Simulation summary

[HSE] Pr2ThS5 (Pnma): electronic dielectric constant = 6.90, real part of the refractive index = 2.63, optical birefringence = 0.031, below-gap reflectance = 0.201, electronic polarizability volume = 30.4 Å³ per formula unit
[r2SCAN+rVV10] ordered GaSb0.25As0.75 (P-43m, cubic), T = 600 K: cubic anharmonic force as a percentage of the harmonic force at classical thermal displacements = 24, % of heat-carrying phonon scattering from 4ph processes = 19, percentage of lattice thermal conductivity from wave-like tunnelling = 2
[r²SCAN] body-centered cubic silver orthophosphate: maximum electronic contribution to the Pockels coefficient = 2.38 pm/V, real part of the refractive index = 2.026; vs experiment: refractive index 1.975 (powder, at 589 nm, grain immersion in index oils)
[HSE06 + spin-orbit coupling] Ga2ZnTeSe3 (P1, triclinic), hole carriers: absolute Seebeck coefficient S(T = 900 K) at doping level N = 1e+18 cm⁻³ = 639 μV/K, absolute Seebeck coefficient S(T = 900 K) at doping level N = 1e+19 cm⁻³ = 442 μV/K, absolute Seebeck coefficient S(T = 900 K) at doping level N = 1e+20 cm⁻³ = 258 μV/K, absolute Seebeck coefficient S(T = 900 K) at doping level N = 1e+21 cm⁻³ = 120 μV/K